MACE-MPA-0 (machine-learned potential) predicts that Sn2SiGeSe8 (Pmmm) (remark: without LO-TO splitting) has a maximum zone-center phonon frequency (no LO-TO splitting) of 222 cm⁻¹. Tersoff (force field) predicts that SiGe (Cm) (biaxially strained by -1.6% in the (010) plane) (remark: without LO-TO splitting) has a maximum zone-center phonon frequency (no LO-TO splitting) of 530 cm⁻¹. As measured, Si0.5Ge0.5 (diamond-type random alloy, Fd-3m) has a highest zone-centre phonon of 490 cm⁻¹ (film, 300 K, Raman scattering). PET-MAD-S 1.6 (machine-learned potential) gives HfNbAlC (P-3m1) (remark: without LO-TO splitting) a maximum zone-center phonon frequency (no LO-TO splitting) of 622 cm⁻¹. PET-OMAD-S (machine-learned potential) predicts that Al4P3Sb (R3m) (remark: without LO-TO splitting) has a maximum zone-center phonon frequency (no LO-TO splitting) of 434 cm⁻¹. PET-OMAD-S (machine-learned potential) predicts that Ga3Li (Pm-3m) (biaxially strained by -1.6% in the (111) plane) (remark: without LO-TO splitting) has a maximum zone-center phonon frequency (no LO-TO splitting) of 326 cm⁻¹. DFT-PBEsol predicts that YAlO3 (yttrium monoaluminate) (R32) (-2% strain applied along the [0001] axis) (remark: without LO-TO splitting) has a maximum zone-center phonon frequency (no LO-TO splitting) of 703 cm⁻¹. DFT-PBEsol predicts that BaSrZr2O6 (Amm2) (remark: without LO-TO splitting) has a maximum zone-center phonon frequency (no LO-TO splitting) of 755 cm⁻¹. DFT-r2SCAN predicts that Zn2InAlO5 (P63/mmc) (remark: without LO-TO splitting) has a maximum zone-center phonon frequency (no LO-TO splitting) of 744 cm⁻¹. DFT-PBEsol predicts that YInN2 (R-3m) (remark: without LO-TO splitting) has a maximum zone-center phonon frequency (no LO-TO splitting) of 539 cm⁻¹. DFT-r2SCAN predicts that HfSe2 (hafnium(IV) selenide) (P21/c) (remark: without LO-TO splitting) has a maximum zone-center phonon frequency (no LO-TO splitting) of 245 cm⁻¹. DFT-r2SCAN predicts that Sc2InAl2N5 (R-3m) (+2% strain applied along the [0001] axis) (remark: without LO-TO splitting) has a maximum zone-center phonon frequency (no LO-TO splitting) of 724 cm⁻¹. PBEsol+D3(BJ) predicts that zincblende gallium(III) phosphide (biaxially strained by -2% in the (001) plane) (remark: without LO-TO splitting) has a maximum zone-center phonon frequency (no LO-TO splitting) of 389 cm⁻¹. Measurements on unstrained GaP (F-43m) find a highest zone-centre phonon of 364.2 cm⁻¹ (far-infrared ellipsometry). MACE-MPA-0 (machine-learned potential) predicts that AgH2AlCO5 (Imma) (remark: without LO-TO splitting) has a maximum zone-center phonon frequency (no LO-TO splitting) of 3331 cm⁻¹. SevenNet-l3i5 (machine-learned potential) gives BaSc2Si2O8 (P-3) (remark: without LO-TO splitting) a maximum zone-center phonon frequency (no LO-TO splitting) of 998 cm⁻¹. MACE-MPA-0 (machine-learned potential) predicts that Li4Hg2SiGeO8 (Pm) (remark: without LO-TO splitting) has a maximum zone-center phonon frequency (no LO-TO splitting) of 804 cm⁻¹. DFT-PBE gives calcite-type aluminium orthoborate (remark: without LO-TO splitting) a maximum zone-center phonon frequency (no LO-TO splitting) of 1223 cm⁻¹. DFT-PBEsol gives B2 HfRu (Pm-3m) (remark: without LO-TO splitting) a maximum zone-center phonon frequency (no LO-TO splitting) of 171 cm⁻¹. DFT-PBE gives SnSi5C6 (P3m1) (remark: without LO-TO splitting) a maximum zone-center phonon frequency (no LO-TO splitting) of 908 cm⁻¹. DFT-PBE predicts that Sn2GeSi (P3m1) (under an applied pressure of 1.5 GPa) (remark: without LO-TO splitting) has a maximum zone-center phonon frequency (no LO-TO splitting) of 336 cm⁻¹. DFT-PBE predicts that Rb2NiTe2 (Immm) (remark: without LO-TO splitting) has a maximum zone-center phonon frequency (no LO-TO splitting) of 228 cm⁻¹. DFT-PBEsol gives GaAl2PAs2 (P3m1) (+0.5% strain applied along the [0001] axis) (remark: without LO-TO splitting) a maximum zone-center phonon frequency (no LO-TO splitting) of 418 cm⁻¹. DFT-r2SCAN gives trigonal elemental selenium (P3221) (remark: doubtful: it relaxed to a cell whose proportions differ from the given one's by over 8%; without LO-TO splitting) a maximum zone-center phonon frequency (no LO-TO splitting) of 243 cm⁻¹. Measurements on it find a highest zone-centre phonon of 233 cm⁻¹ (trigonal, vibrational spectroscopy). PBE+D3 gives trigonal tellurium (P3121) (ε_biax = -2.4% in the (0001) plane, all other strains zero) (remark: without LO-TO splitting) a maximum zone-center phonon frequency (no LO-TO splitting) of 128 cm⁻¹. In the lab, unstrained Te (P3221) shows a highest zone-centre phonon of 142 cm⁻¹ (Raman). PET-OMAD-S (machine-learned potential) gives TiTaSi2 (P-6m2) (remark: without LO-TO splitting) a maximum zone-center phonon frequency (no LO-TO splitting) of 430 cm⁻¹.